Calculated properties

ZnSnSe3 (R-3)
functional: r²SCAN
electron effective mass: 0.11 m_e

thiogallate-type cadmium thioaluminate
functional: DD-r2SCANH
theoretical band gap: 4.7 eV
experimental value: band gap 4.2 eV (tetragonal, approximate)

rhombohedral Zr₂NiGa₃ (R3̄m, rhombohedral)
functional: HSE
density of states within about 0.4 eV of the Fermi level: 0.589 states/eV per atom
highest zone-centre vibration of the computed cell: 291.1 cm⁻¹

Al4Se3S3 (Cm), -0.5% uniaxial strain along [001]
functional: rVV10
volume: 22 Å³/atom

tetragonal titanium tritelluride (P4/mmm, tetragonal)
functional: MS-PBEl
formation energy: -0.2 eV/atom

hexagonal rubidium dichloroiodide (P6₃/mmc, hexagonal)
functional: HSE
theoretical band gap: 3.4 eV

rhombohedral ScInAl₂N₄ (R3̄m, rhombohedral), at 2.5 GPa
functional: SCAN
volume: 10 Å³/atom

hexagonal Hf₂InN (P6₃/mmc, hexagonal)
functional: GGA-PBEsol
resistivity at 300 K: 23 μΩ cm

tetragonal Zr₂HfIn₃ (P4/mmm, tetragonal)
functional: PET-OMAD-S (machine-learned potential)
formation energy: -0.3 eV/atom

orthorhombic CuIr₃ (Cmmm, orthorhombic), +2.4% uniaxial strain along [100]
functional: HSE
density of states within about 0.2 eV of the Fermi level: 1.033 states/eV per atom
mean Fermi velocity: 4.168 10⁵ m/s
energy relative to the unstrained cell: 7.607 meV/atom
uniaxial stress, positive in tension: 7.129 GPa

W5Mo (P4/mmm), on the lattice of Nb5Mo
functional: r²SCAN
resistivity from phonons at 300 K (in the basal plane): 8.974 μΩ cm
resistivity from phonons at 300 K (along c): 9.454 μΩ cm
electron-phonon coupling constant λ: 0.337
electrons' mean free path at 300 K: 12.10 nm

hexagonal MgZnSi (P6̄2m, hexagonal)
functional: r2SCAN-L
density of states within about 0.2 eV of the Fermi level: 0.281 states/eV per atom

trigonal Sr₃SSe₂ (P3̄m1, trigonal), at 0.5 GPa
functional: GGA-PBEsol
static dielectric constant: 11

rhombohedral V₃InO₆ (R3, rhombohedral)
functional: HSE
largest spin moment on one atom: 1.676 μB

rhombohedral Sc₂InS (R3̄m, rhombohedral)
functional: HSE
theoretical band gap: 0.0 eV

cubic TiPdSn (F4̄3m, cubic), on the lattice of HfPdSn
functional: PET-MAD-S 1.6 (machine-learned potential)
lowest optical phonon at the zone centre (negative if imaginary): 167.3 cm⁻¹

orthorhombic ordered Cd₀.₅Zn₀.₅O (Pmc2₁, orthorhombic)
functional: GW (G₀W₀@r2SCAN)
theoretical band gap: 1.0 eV

rhombohedral CsRbK₂ZnAs₂ (R3m, rhombohedral)
functional: HSE
theoretical band gap: 1.2 eV

layered hexagonal MgMoN₂, +1.6% uniaxial strain along [11-20], other dimensions held
functional: HSE
theoretical smallest direct gap: 2.271 eV

IrNiCu4 (P4/mmm)
functional: LDA
volume: 11 Å³/atom

L13 Pt₃Cu
functional: GGA-PBEsol
volume: 14 Å³/atom

FeIr4 (R-3m)
functional: WC
magnetic moment: 0.5 μB/atom

cubic ordered Zr₃Sn₀.₅Si₀.₅ (Pm3̄, cubic)
functional: GGA-PBEsol
longitudinal speed of sound in a polycrystal: 4.947 km/s
transverse speed of sound in a polycrystal: 2.489 km/s
elastic Debye temperature: 303.7 K

monoclinic fluorine (C2/m, monoclinic), at 4.5 GPa
functional: rVV10
lowest optical phonon at the zone centre (negative if imaginary): 116.4 cm⁻¹

rhombohedral PbBi₂SnO₆ (R3, rhombohedral)
functional: GGA-PBEsol
remark: doubtful: the cell is unstable against strain in DFT
elastic constant C11: 140.5 GPa
elastic constant C12: 130.6 GPa
elastic constant C13: 62.33 GPa
elastic constant C33: 70.11 GPa
elastic constant C44: 23.59 GPa

triclinic ZnCuSn₂P₃Sb (P1, triclinic)
functional: PET-OMAD-S (machine-learned potential)
shear modulus (Hill average): 23.19 GPa
Young's modulus (Hill average): 62.34 GPa
Poisson's ratio (Hill average): 0.344
longitudinal speed of sound in a polycrystal: 4.336 km/s
transverse speed of sound in a polycrystal: 2.113 km/s
elastic Debye temperature: 247.7 K

rhombohedral Cu₃VS₃Se (R3m, rhombohedral)
functional: GGA-PBEsol
static dielectric constant: 8

tetragonal In₂AlPSb₂ (I4̄m2, tetragonal)
functional: rSCAN
volume: 30 Å³/atom

monoclinic ordered LiTe₀.₅S₁.₅ (Cc, monoclinic)
functional: r²SCAN
remark: doubtful: it relaxed to a cell whose proportions differ from the given one's by over 8%; without LO-TO splitting
highest zone-center phonon: 369 cm-1
experimental value: LiTe0.5S1.5 (P21/c): highest zone-centre phonon 364 cm⁻¹ (powder, FT-Raman spectroscopy)

LuAuGe (P63mc), -2% uniaxial strain along [1-100]
functional: GGA-PBEsol
density of states within about 0.2 eV of the Fermi level: 0.197 states/eV per atom
Drude plasma energy (mean over directions): 1.666 eV
resistivity times mean free path, ρλ (mean over directions): 84.58 10⁻¹⁶ Ω m²
energy relative to the unstrained cell: 2.906 meV/atom
uniaxial stress, positive in tension: -2.442 GPa

2H-ScCuO₂, at 2.5 GPa
functional: rigid-ion Morse (force field)
volume: 13 Å³/atom
experimental value: ScCuO2 (P63/mmc) at ambient pressure: volume 12.79 Å³/atom (250 K, diffraction)

Ca3YLu2Ni6 (Cmmm)
functional: LDA
remark: doubtful: it includes the strain energy of another functional's geometry
formation energy: -0.2 eV/atom